First-principles data

We ran PBEsol+DMFT on a (100) surface slab of MnCr5 (≈13-Å-thick layer, film plane {100} in the underlying cubic frame, outermost Cr exchanged for Mo) and found that its theoretical bandgap energy is 0.0 eV.

We ran HSE06 hybrid DFT on the (11-20) surface of KLi2AcBi2 (P-3m1) (9.8 Å film) and found that its theoretical lowest direct bandgap is 1.048 eV.

When BaPt2As2 (I4/mmm) is calculated with r2SCAN meta-GGA, the electronic density of states near the Fermi level (within about 0.2 eV) is 0.475 states/eV per atom.

When Ba2SrCaTe4 (P2/m) is calculated with MACE-MPA-0 (machine-learned potential), the formation energy per atom is -1.8 eV atom⁻¹.

When Mg-site Ca in tetragonal Au6NiMg (P4/mmm) (site fraction 1/4) is calculated with r2SCAN+SOC (remark: doubtful: it includes the strain energy of another functional's geometry), the ΔE_sub is -0.2 eV.

We ran HSE06 hybrid DFT on the tetragonal GaFe4Hf5 (110) surface (P4/mmm) (slab thickness = 8.8 Å) (remark: doubtful) and found that its work function is 4.2 eV.

We ran rSCAN on the (110) surface of Pb3Sn2Se2Te3 (C2/m) (8.3 Å film) and found that its electron affinity χ is 3.9 eV.

When the orthorhombic CoMnB2 (010) surface (Pmc21) (slab thickness = 4.0 Å) is calculated with r2SCAN meta-GGA, the electronic density of states near the Fermi level (within about 0.2 eV) is 0.207 states/eV per atom and the largest single-site spin moment (m_max) is 3.559 μ_B.

We ran PET-MAD-S 1.6 (machine-learned potential) on cubic MoTa3C4 (Pm-3m) and found that its transverse sound velocity vt of the polycrystalline aggregate is 3.308 km/s and its Debye temperature ΘD from the average sound velocity is 494.6 K.

When Co substituting for Cu in WPd3Cu2 (P4/mmm) (1 in 8) is calculated with DFT-LDA, the electronic density of states near the Fermi level (within about 0.4 eV) is 0.741 states/eV per atom, the spin polarization near EF is -19.74 %, the net μ_spin per cell is 2.59 μ_B and the largest single-site spin moment (m_max) is 1.909 μ_B.

We ran HSE12s on the (11-20) surface of Nb4AlC2As (P-6m2) (4.8 Å film) and found that its electronic density of states near the Fermi level (within about 0.2 eV) is 0.470 states/eV per atom.

We ran CAM-B3LYP on tetragonal BiMgBaF (P4/nmm) and found that its theoretical largest gap near EF is 4.406 eV and its theoretical energy of the lowest unoccupied state relative to the highest occupied state is 4.406 eV. Measurements on it find a band gap of 0.9 eV (LaOAgS-type (1111) tetragonal, powder, diffuse reflectance).

When Se-site As in monoclinic ZnCd2SeTe2 (Cm) (site fraction 1/6) is calculated with DFT-LDA (remark: doubtful: it includes the strain energy of another functional's geometry), the ΔE_sub is 1.7 eV.

When Al substituting for Ge (3-fold site) in ZrGe2N4 (R3m) (1 in 8) is calculated with DFT (PBEsol), the net μ_spin per cell is 0.979 μ_B and the largest single-site spin moment (m_max) is 0.069 μ_B.

When a 2D sheet of orthorhombic chromium selenide bromide (Pmmn) (1-layer-thick film) is calculated with HSE06 hybrid DFT, the E_vac − E_VBM is 6.7 eV.

We ran DFT-LDA on the rock-salt gadolinium monophosphide (001) surface (slab thickness = 11.3 Å) (remark: doubtful: it includes the strain energy of another functional's geometry) and found that its surface energy σ is 1.0 J/m^2.

When rhombohedral Ag2CuSn3 (R-3c) is calculated with PET-MAD-S 1.6 (machine-learned potential), the V/N is 22 A^3/atom.

We ran DFT (PBEsol) on the trigonal Sn6AuPt2 (10-10) surface (P-31m) (slab thickness = 11.5 Å) and found that its electronic density of states near the Fermi level (within about 0.2 eV) is 0.514 states/eV per atom.

We ran HSE06 hybrid DFT on orthorhombic TlNa4I5 (Immm) and found that its V/N is 37 A^3/atom.

We ran HSE06 hybrid DFT on a neutral interstitial Ar atom in tetragonal AgAuCa6 (I4/mmm) (32-atom supercell, referenced to the pure elements) (remark: doubtful: it includes the strain energy of another functional's geometry) and found that its formation enthalpy is 2.6 eV.

We ran HSE06 hybrid DFT on W-site Mo in orthorhombic AlWO4 (Cmmm) (site fraction 1/4) (remark: doubtful: the cell's symmetry or starting geometry may have kept it from a lower structure) and found that its electronic density of states near the Fermi level (within about 0.4 eV) is 0.027 states/eV per atom.

We ran HISS on a neutral H vacancy in a sheet of YHBrI (36-atom cell) and found that its theoretical largest gap near EF is 2.580 eV, its theoretical energy of the lowest unoccupied state relative to the highest occupied state is 1.434 eV and its net μ_spin per cell is 1 μ_B.

We ran rev-vdW-DF2 on the tetragonal Ni2YbGe2 (100) surface (I4/mmm) (slab thickness = 4.0 Å) and found that its work function is 4.3 eV.

When Ga-site Sn (site 1 of 5) in triclinic Al2Ga5As5Sb2 (P1) (site fraction 1/10) is calculated with HSE06 hybrid DFT, the theoretical largest gap near EF is 0.964 eV and the theoretical energy of the lowest unoccupied state relative to the highest occupied state is 0.000 eV.